We ran MS-PBEl on CrNiSn in F-43m (remark: not the ground state) and found that its magnetic moment is 1.06 μB per atom.
We ran PBEsol+SOC on tetragonal UPdAs₂ in P4/nmm, #129 and found that its magnetic moment is 0.24 μB per atom.
We ran PBEsol on tetragonal NiPd₂Co in I4/mmm, #139 and found that its magnetic moment is 0.81 μB per atom.
We ran WC on trigonal Ta₂MoO₆ in P-31m, #162 and found that its magnetic moment is 0.30 μB per atom.
When rhombohedral NiTiO₃ in R32, #155 (ordering with R32 symmetry, 88% of pairs unlike) is calculated with vdW-DF2 (remark: not the ground state), the magnetic moment is 0.40 μB per atom. As measured, NiTiO3 (R-3) has a saturation moment per atom of 0.446 μB (in a saturating field, 1.5 K, pulsed-field magnetisation).
We ran PBEsol on orthorhombic V₂CrRh₅ in Amm2, #38 (ordering with Amm2 symmetry, 100% of pairs unlike) (remark: not the ground state) and found that its magnetic moment is 0.23 μB per atom.
When tetragonal SrMnGe in P4/nmm, #129 is calculated with PBEsol, the magnetic moment is 0.73 μB per atom.
When orthorhombic CrSCl in Pmmn, #59 is calculated with HSE12, the magnetic moment is 1.00 μB per atom.